Crystal & Space group & Theory & Calculated electronic band gap [eV] & observed \\
\hline
Zr₃ON₂ & P-3m1, #164 & r2SCAN & 0.00 & - \\
Ba₆N₃ClF₂ & P-3m1, #164 & G0W0 with spin-orbit coupling & 2.11 & - \\
Li2Ge & Cmcm & r2SCAN & 0.00 & - \\
CaAl₂Si₂ & P-3m1, #164 & HSE06 & 0.00 & band gap = 0 eV (CaAl2Si2 type, a metal, no gap) \\
CuAlGe₂As₄ & I-4, #82 & HSE06 with spin-orbit coupling & 0.87 & - \\
LuAlCO & P3m1 & HSE06 & 2.15 & - \\
Ra2MgF6 & Fm-3m & HSE06 & 8.88 & - \\
BaCuSF & P4/nmm, #129 & r2SCAN+rVV10 & 1.83 & optical gap = 3.2 eV (at about 300 K) \\
GeSiS₄ & I-4, #82 & r2SCAN+D4 & 2.73 & - \\
ZnBeTe2 & R3m & HSE06 & 2.59 & - \\
L12 Pt3Pb & Pm-3m & r2SCANh & 0.00 & - \\
SbOBr & C2/m & HSE06 & 2.79 & - \\